[GGA-PBEsol] SnNiCo2 (space group P4/mmm) (remark: without LO-TO splitting): highest optical phonon frequency at Γ = 273 1/cm
[PBEsol+D3] AlGa2In3P6 (space group Pm): hole eff. mass (directional harmonic avg.) = 0.211 m₀
[GGA-PBEsol] L10 VPt: ρ = 14.77 g/cc, mean nearest-neighbour distance = 2.672 Å, lattice parameter a = 2.672 Å, cell parameter along the c axis = 3.874 Å, average distance from the V site to its 12 nearest neighbors = 2.695 Å; vs measured: a = 2.694, c = 3.88 Å (diffraction)
[r²SCAN] Al3Ta2 (space group I4/mmm): mean atomic volume = 16.5 Å^3/atom
[PBEsol+SOC] Ir2TaMg (space group P4/mmm): mean atomic volume = 15.5 Å^3/atom
[HSE] AgCoCaSi2 (space group I-4m2), on the lattice of CaCoCuSi2: net magnetization = 0.36 Bohr magnetons per atom
[SevenNet-l3i5+D3(BJ) (machine-learned potential)] calcium monoaluminate (space group P2_1/m): enthalpy of formation = -3.14 eV/atom; vs measured: CaAl2O4 (orthorhombic): formation enthalpy -2326 kJ/mol, or -3.444 eV/atom
[GGA-PBEsol] AlCr4N3 (space group P6_3/mmc): net magnetization = 0.79 Bohr magnetons per atom
[r²SCAN] CuRuCaSi2 (space group F222), I-4m2 order: density of states within about 0.4 eV of the Fermi energy = 0.514 states/eV per atom
[MS-B86bl] InMnTi2 (space group P4/mmm), at 4 GPa: mean atomic volume = 15.5 Å^3/atom
[GGA-PBEsol] GaMo4GeC2 (space group P-6m2), -3% uniaxial strain along [0001]: density of states within about 0.2 eV of the Fermi energy = 0.519 states/eV per atom, energy relative to the unstrained structure = 7.428 meV atom⁻¹, uniaxial stress (tension positive) = -5.750 GPa
[MACE-MPA-0+D3(BJ) (machine-learned potential)] ZnCd2Mg3Te6 (space group P3m1): lowest zone-center optical phonon frequency (negative if imaginary) = 18.07 1/cm
[DFT-LDA] Ni3C (space group P6322), +0.75% biaxial strain in the (10-10) plane: density of states within about 0.2 eV of the Fermi energy = 0.647 states/eV per atom
[r²SCAN] CrNb3 (space group C2/m): enthalpy of formation = 0.14 eV/atom
[GGA-PBEsol] NiCo3Nb2Si4 (space group P-4m2): mean atomic volume = 12.5 Å^3/atom
[M06-SX] LaZrSbO6 (space group P312): calculated bandgap = 5.48 eV
[MS0] HgAlGaSe2Te2 (space group C2): calculated bandgap = 1.37 eV
[r²SCAN] SrGeZnSb2 (space group Cmc2_1): reflectivity R(λ = 589 nm) = 49.14 %, RI at 589 nm = 3.341, 589 nm extinction coefficient = 2.727, RI at 193 nm = 0.747, 193 nm extinction coefficient = 2.139
[r²SCAN] Al2Ru (space group I4/mmm), -1.5% biaxial strain in the (100) plane: energy relative to the unstrained structure = 7.197 meV atom⁻¹, avg. in-plane stress (+ = tension) = -5.572 GPa
[MACE-MPA-0 (machine-learned potential)] Cd5SSeTe3 (space group R3m) (remark: without LO-TO splitting): highest optical phonon frequency at Γ = 243 1/cm
[r²SCAN] TiSrSb2O8 (space group C2/c): enthalpy of formation = -2.17 eV/atom
[GW (G₀W₀@r²SCAN)] chromium(III) vanadate (space group C2/m), on the lattice of NiVO4: calculated bandgap = 1.54 eV; vs measured: unstrained CrVO4 (orthorhombic CrVO4-type (phase III), Cmcm): band gap 2.62 eV (powder, 300 K, optical absorption)
[HSE] B8 baria, at 12 GPa: lattice parameter a = 3.616 Å, cell parameter along the c axis = 6.365 Å, ρ = 7.064 g/cc, mean nearest-neighbour distance = 2.625 Å, shortest bond length from Ba to its first coordination sphere = 2.625 Å, distance from Ba to its farthest first-shell neighbor = 2.625 Å; vs measured: BaO (cubic, Fm-3m) at ambient pressure: density 5.992 g/cm³ (single crystal, 298 K)
[HSE06+D3(BJ)] Ga4In2Te3S3 (space group Cm), +4.5% shear strain between [010] and [001]: calculated bandgap = 1.86 eV